DFT results

* CdHgSTe [P3m1], neutral Te vacancy, 36-atom cell: PBEsol mean radial shift ⟨Δr⟩ of the defect's first neighbours (negative if inward) -0.504 angstrom, maximum change in position of a host atom 2.855 angstrom
* diamond cubic Si [Fd-3m]: PBEsol calculated energy band gap 0.47 eV; vs experimental value: band gap = 1.12 eV (diamond structure)
* tantalum disilicide [P3112]: PBEsol cell length a 4.765 angstrom, lattice parameter c 6.555 angstrom
* In2Ga [I4/mmm], (001) surface, 18.9 Å film: PBEsol average nearest-neighbor distance ⟨dNN⟩ 3.061 angstrom, slab thickness between the outermost nuclei 17.08 angstrom, minimum atomic pair distance r_min 3.049 angstrom
* Mg2Cd4SSe5 [P3m1]: PBE+D3(BJ) conduction-band effective mass 0.11 m0
* BaPbTi2O6 [R3m]: HSE06 calculated energy band gap 3.52 eV
* aluminium antimonide, (110) slab, 8.7 Å thick film: LDA electron affinity 4.39 eV; vs experimental value: electron affinity = 3.6 eV ((110) face, photoelectric threshold minus the band gap)
* zirconium(III) nitride [P63/mmc], (10-10) slab, 5.5 Å thick film: LDA (remark: doubtful: it includes the strain energy of another functional's geometry) E_surf 2.44 J/m^2